First-principles data

RbHgO3C3N3 [No. 62]; r2SCAN shifted to the HSE06 gap; static index of refraction (electronic only): 1.66; optical dielectric constant: 2.77; refractive index at 589 nm: 1.69; birefringence Δn at long wavelengths: 0.303; Δn(589 nm): 0.324; Abbe number: 37
TbSeBr [No. 59]; r2SCAN+rVV10 shifted to the HSE06 gap; static index of refraction (electronic only): 2.23; optical dielectric constant: 4.98; refractive index at 589 nm: 2.35; birefringence Δn at long wavelengths: 0.193; Δn(589 nm): 0.265; Abbe number: 13
InMnLaTe3 [No. 62]; r2SCAN+rVV10 shifted to the HSE06 gap; static index of refraction (electronic only): 3.25; optical dielectric constant: 10.6; refractive index at 589 nm: 4.19; birefringence Δn at long wavelengths: 0.014; Δn(589 nm): 0.345; direct optical absorption onset E_onset at 1 μm⁻¹: 1.75 eV
V4MnCuO12 [No. 5]; r2SCAN+U shifted to the HSE06 gap; static index of refraction (electronic only): 2.22; optical dielectric constant: 4.91; refractive index at 589 nm: 1.71; birefringence Δn at long wavelengths: 0.274; Δn(589 nm): 1.519; direct optical absorption onset E_onset at 1 μm⁻¹: 1.90 eV
AgNaRbCl3 [No. 11]; r2SCAN+rVV10 shifted to the HSE06 gap; static index of refraction (electronic only): 1.68; optical dielectric constant: 2.84; refractive index at 589 nm: 1.71; birefringence Δn at long wavelengths: 0.016; Δn(589 nm): 0.017; Abbe number: 36
ZrCoAs [F-43m]; r2SCAN shifted to the HSE06 gap; static index of refraction (electronic only): 3.90; optical dielectric constant: 15.2; refractive index at 589 nm: 4.65; direct optical absorption onset E_onset at 1 μm⁻¹: 2.64 eV; theoretical blueshift of the absorption onset from the bandgap: 0.79 eV; direct optical absorption onset E_onset at 10 μm⁻¹: 2.66 eV
CrCaF6 [No. 225]; r2SCAN+U shifted to the HSE06 gap; static index of refraction (electronic only): 1.47; optical dielectric constant: 2.15; refractive index at 589 nm: 1.49; Abbe number: 29; direct optical absorption onset E_onset at 1 μm⁻¹: 3.33 eV; theoretical blueshift of the absorption onset from the bandgap: 0.17 eV
AlGaS3 [No. 36]; r2SCAN+rVV10 shifted to the HSE06 gap; static index of refraction (electronic only): 2.39; optical dielectric constant: 5.73; refractive index at 589 nm: 2.49; birefringence Δn at long wavelengths: 0.178; Δn(589 nm): 0.204; Abbe number: 21
T′-phase CuEu2O4; r2SCAN shifted to the HSE06 gap; static index of refraction (electronic only): 2.31; optical dielectric constant: 5.32; refractive index at 589 nm: 2.45; birefringence Δn at long wavelengths: 0.353; Δn(589 nm): 0.462; direct optical absorption onset E_onset at 1 μm⁻¹: 3.06 eV
TlNO2 [No. 152]; r2SCAN shifted to the HSE06 gap; static index of refraction (electronic only): 2.02; optical dielectric constant: 4.07; refractive index at 589 nm: 2.10; birefringence Δn at long wavelengths: 0.089; Δn(589 nm): 0.090; Abbe number: 15
CrCo5O12 [No. 2]; r2SCAN+U+rVV10 shifted to the HSE06 gap; static index of refraction (electronic only): 2.75; optical dielectric constant: 7.55; refractive index at 589 nm: 3.04; birefringence Δn at long wavelengths: 0.681; Δn(589 nm): 0.832; direct optical absorption onset E_onset at 1 μm⁻¹: 2.46 eV
C8H12O5 [No. 2]; r2SCAN+rVV10 shifted to the HSE06 gap; static index of refraction (electronic only): 1.62; optical dielectric constant: 2.63; refractive index at 589 nm: 1.64; birefringence Δn at long wavelengths: 0.205; Δn(589 nm): 0.227; Abbe number: 41
Ba2Cu7(AsO4)6 [P-1]; r2SCAN shifted to the HSE06 gap; static index of refraction (electronic only): 1.85; optical dielectric constant: 3.43; refractive index at 589 nm: 1.89; birefringence Δn at long wavelengths: 0.090; Δn(589 nm): 0.107; Abbe number: 26
C22H20N2O8 [No. 2]; r2SCAN+rVV10 shifted to the HSE06 gap; static index of refraction (electronic only): 1.79; optical dielectric constant: 3.20; refractive index at 589 nm: 1.84; birefringence Δn at long wavelengths: 0.433; Δn(589 nm): 0.485; Abbe number: 22
GaAlN2 [P3m1]; r2SCAN shifted to the HSE06 gap; static index of refraction (electronic only): 2.10; optical dielectric constant: 4.42; refractive index at 589 nm: 2.15; birefringence Δn at long wavelengths: 0.035; Δn(589 nm): 0.038; Abbe number: 35; vs experiment: Al0.5Ga0.5N (alloy, P63mc): electronic permittivity 4.4 (film, in the basal plane, infrared ellipsometry)
MnGeO4 [No. 65]; r2SCAN+U shifted to the HSE06 gap; static index of refraction (electronic only): 2.37; optical dielectric constant: 5.62; refractive index at 589 nm: 2.50; birefringence Δn at long wavelengths: 0.191; Δn(589 nm): 0.215; direct optical absorption onset E_onset at 1 μm⁻¹: 3.12 eV